Computed values

| Compound | Space group | Case | Functional | Remark | Result | experiment |
|---|---|---|---|---|---|---|
| C40 chromium disilicide | - | - | r²SCAN+SOC | - | calculated largest gap near E$_F$ 0.572 eV; calculated energy separation between the highest filled and lowest empty states 0.572 eV | band gap = 0.3 eV (approximate value) |
| Sn$_2$OF$_5$ | C2/m | - | revTPSS | - | calculated largest gap near E$_F$ 2.422 eV; calculated energy separation between the highest filled and lowest empty states 2.422 eV | - |
| MnCa$_2$SbO$_6$ | C2/m | neutral point defect Vac$_{\mathrm{O}}$ (3-fold site), 40-atom cell | HSE06 | not the ground state | calculated largest gap near E$_F$ 1.528 eV; calculated energy separation between the highest filled and lowest empty states 1.528 eV; total spin magnetic moment of the cell 16 Bohr magnetons; maximum local spin moment 3.468 Bohr magnetons | - |
| InScYN$_3$ | C2 | neutral point defect Sc$_{\mathrm{Y}}$ (site 2 of 2), 48-atom cell | r²SCAN+D3(BJ)-ATM+SOC | - | calculated largest gap near E$_F$ 1.891 eV; calculated energy separation between the highest filled and lowest empty states 1.891 eV | - |
| orthorhombic TiI2O7 | #36 | - | HSE06 | - | calculated largest gap near E$_F$ 3.519 eV; calculated energy separation between the highest filled and lowest empty states 3.519 eV | - |
| tetragonal YNbO4 | I41/a | Mn substituting for Nb, 1 in 10 | PBEsol0 | - | calculated largest gap near E$_F$ 4.466 eV; calculated energy separation between the highest filled and lowest empty states 4.466 eV; total spin magnetic moment of the cell 2 Bohr magnetons; maximum local spin moment 1.675 Bohr magnetons | undoped YNbO4 (monoclinic fergusonite, C2/c): band gap = 4.55 eV (powder, UV-vis diffuse reflectance) |
| TiSn$_2$O$_4$ | P4$_2$/mbc | point defect W$_{\mathrm{Sn}}$, 1 in 8 | HSE06 | doubtful: the moment doesn't fit the electron count, so bands are partly filled on this k-mesh | calculated largest gap near E$_F$ 0.582 eV; calculated energy separation between the highest filled and lowest empty states 0.000 eV; total spin magnetic moment of the cell 1 Bohr magnetons; maximum local spin moment 0.364 Bohr magnetons | TiSn2O4 (P42/mbc): optical gap = 1.5 eV (roughly, the onset of the photovoltage, at an unstated temperature, by surface photovoltage spectroscopy, on a powder) |
| Al$_3$In$_3$As$_4$Sb$_2$ | Cm | - | M05 | - | calculated largest gap near E$_F$ 1.508 eV; calculated energy separation between the highest filled and lowest empty states 1.508 eV | - |
| BiGaTe$_2$ | R$\bar{3}$m | point defect P$_{\mathrm{Te}}$, 1 in 14 | HSE06 | - | calculated largest gap near E$_F$ 0.249 eV; calculated energy separation between the highest filled and lowest empty states 0.000 eV | - |
| Al$_2$Cu$_2$S$_3$Te | C2 | point defect P$_{\mathrm{S}}$ (site 1 of 2), 1 in 12 | HSE06 | - | calculated largest gap near E$_F$ 1.446 eV; calculated energy separation between the highest filled and lowest empty states 0.000 eV; maximum local spin moment 0.197 Bohr magnetons | - |
| Hf3TiS8 | R-3m | - | rVV10 | - | calculated largest gap near E$_F$ 0.541 eV; calculated energy separation between the highest filled and lowest empty states 0.541 eV | - |
| zinc-blende aluminum arsenide | F$\bar{4}$3m | point defect P$_{\mathrm{Al}}$, 1 in 27 | mBJ | - | calculated largest gap near E$_F$ 0.730 eV; calculated energy separation between the highest filled and lowest empty states 0.449 eV | undoped AlAs (cubic, F-43m): band gap = 2.16 eV (indirect) |
| CdAl2Te4 | P-42m | - | HSE06 | - | calculated largest gap near E$_F$ 2.212 eV; calculated energy separation between the highest filled and lowest empty states 2.212 eV | - |
| Al$_2$TeSe$_4$ | I4/m | point defect Cl$_{\mathrm{Se}}$, 1 in 16 | LMBJ | - | calculated largest gap near E$_F$ 0.998 eV; calculated energy separation between the highest filled and lowest empty states 0.998 eV | - |
| lithium thiophosphate | Pmn2$_1$ | - | AM05 | - | calculated largest gap near E$_F$ 2.781 eV; calculated energy separation between the highest filled and lowest empty states 2.781 eV | - |
| arsenic triselenide | - | point defect Si$_{\mathrm{As}}$ (6-fold site) in a sheet, 25% Si | PBEsol | - | calculated largest gap near E$_F$ 0.402 eV; calculated energy separation between the highest filled and lowest empty states 0.000 eV | - |
| ordered ZnS$_{0.25}$Te$_{0.75}$ | Amm2 | point defect Se$_{\mathrm{Te}}$ (site 1 of 2), 1 in 12 | LDA | - | calculated largest gap near E$_F$ 0.555 eV; calculated energy separation between the highest filled and lowest empty states 0.555 eV | - |
| PbAgCsF$_6$ | P312 | - | r²SCAN+rVV10 | doubtful | calculated largest gap near E$_F$ 2.653 eV | - |
| InZnF$_5$ | C2/c | neutral point defect Vac$_{\mathrm{F}}$ (site 3 of 3), 28-atom cell | HISS | - | calculated largest gap near E$_F$ 3.983 eV; calculated energy separation between the highest filled and lowest empty states 1.627 eV; total spin magnetic moment of the cell 1 Bohr magnetons; maximum local spin moment 0.191 Bohr magnetons | - |
| V$_2$CaO$_5$ | P2$_1$/m | - | LC-ωPBE | doubtful | calculated largest gap near E$_F$ 9.343 eV | - |
| cesium octahydrotriborate | Cmcm | neutral point defect Vac$_{\mathrm{H}}$ (site 1 of 3), 72-atom cell | PBE0 | doubtful | calculated largest gap near E$_F$ 2.688 eV | - |
| ordered WSe$_{1.5}$Te$_{0.5}$ | P$\bar{6}$m2 | neutral point defect W$_{\mathrm{Te}}$, 48-atom cell | vdW-DF2 | - | calculated largest gap near E$_F$ 0.364 eV; calculated energy separation between the highest filled and lowest empty states 0.000 eV | - |
| cubic AsBr6Fr2Na | Fm-3m | neutral vacant sodium site (VNa), 40-atom cell | LAK | - | calculated largest gap near E$_F$ 2.559 eV; calculated energy separation between the highest filled and lowest empty states 0.000 eV | - |
| scheelite-type zirconium silicate | - | - | GW (G0W0 from r²SCAN) | - | calculated largest gap near E$_F$ 6.301 eV; calculated energy separation between the highest filled and lowest empty states 6.301 eV | ZrSiO4 (I41/amd): band gap = 7.1 eV (estimate from synchrotron-excited luminescence spectra) |
| orthorhombic copper germanate | - | point defect Zn$_{\mathrm{Ge}}$, 1 in 8 | HISS | not the ground state | calculated largest gap near E$_F$ 2.100 eV; calculated energy separation between the highest filled and lowest empty states 1.475 eV; total spin magnetic moment of the cell 6 Bohr magnetons; maximum local spin moment 0.803 Bohr magnetons | undoped CuGeO3 (orthorhombic chain germanate, Pmma): band gap = 3.5 eV (optical absorption) |
| magnesium sulfide | P4$_2$/mnm | point defect Te$_{\mathrm{S}}$, 1 in 16 | PBEsol | - | calculated largest gap near E$_F$ 2.820 eV; calculated energy separation between the highest filled and lowest empty states 2.820 eV | - |
| ZnSn$_2$O$_3$ | Pmmn | neutral point defect Vac$_{\mathrm{O}}$ (next to 2 Sn and 2 Zn), 24-atom cell | GW (G0W0 from r²SCAN) | - | calculated largest gap near E$_F$ 0.952 eV; calculated energy separation between the highest filled and lowest empty states 0.952 eV | - |
| zinc orthovanadate | Cmce | point defect Ag$_{\mathrm{V}}$, 1 in 4 | PBEsol | doubtful: the moment doesn't fit the electron count, so bands are partly filled on this k-mesh | calculated largest gap near E$_F$ 1.729 eV; calculated energy separation between the highest filled and lowest empty states 0.000 eV | undoped Zn3V2O8 (Cmce): band gap = 2.96 eV (powder, UV-vis absorption edge with integrating sphere) |
| BiNbO4 | C2/c | Mo substituting for Nb, 1 in 4 | HSE06 | doubtful | calculated largest gap near E$_F$ 1.885 eV | undoped BiNbO4 (phase not stated): band gap = 3.5 eV |
| Sc3InAl2N6 | P-3m1 | neutral In-on-Al antisite, 48-atom cell | HSE06 | - | calculated largest gap near E$_F$ 2.410 eV; calculated energy separation between the highest filled and lowest empty states 2.410 eV | - |
| Cs2MgI4 | I4/mmm | neutral I vacancy (next to 2 Mg), 35-atom cell | HSE06 | - | calculated largest gap near E$_F$ 3.449 eV; calculated energy separation between the highest filled and lowest empty states 0.000 eV | - |
| Zn$_4$MgS$_3$Te$_2$ | Cm | neutral point defect Vac$_{\mathrm{Te}}$ (next to 3 Mg and 1 Zn), 30-atom cell | PBE0 | - | calculated largest gap near E$_F$ 1.560 eV; calculated energy separation between the highest filled and lowest empty states 1.560 eV | - |